1. LuBiTe2S (R3m, no. 160): HSE06 calculated Eg^dir 0.94 eV
2. lithium peroxide (Pnnm, no. 58): HSE06 calculated Eg^dir 5.78 eV [experimental value: Li2O2 (P63/mmc): optical gap 3.0 eV (powder, 295 K, UV/Vis diffuse reflectance)]
3. CaY2S4 (Pnma): r2SCANh calculated Eg^dir 2.51 eV, ρ 3.46 g/cm³, decomposition energy (negative if stable) 0 meV/atom [experimental value: density 3.48 g/cm³ (Yb3S4 type, low-temperature modification, X-ray)]
4. SrB2O3F2 (P31m, no. 157): HSE06 calculated Eg^dir 9.00 eV, ρ 4.05 g/cm³, decomposition energy (negative if stable) 44 meV/atom
5. MnFe2SnS6 (P-3m1, no. 164): HSE06 calculated Eg^dir 0.97 eV
6. MgTi2O4 (I41/a, no. 88): r2SCAN+U+rVV10 calculated Eg^dir 0.93 eV
7. K2CrS2 (Ibam, no. 72): GGA-PBE calculated Eg^dir 0.37 eV
8. Na5GaO4 (P-4m2): HSE06 calculated Eg^dir 3.87 eV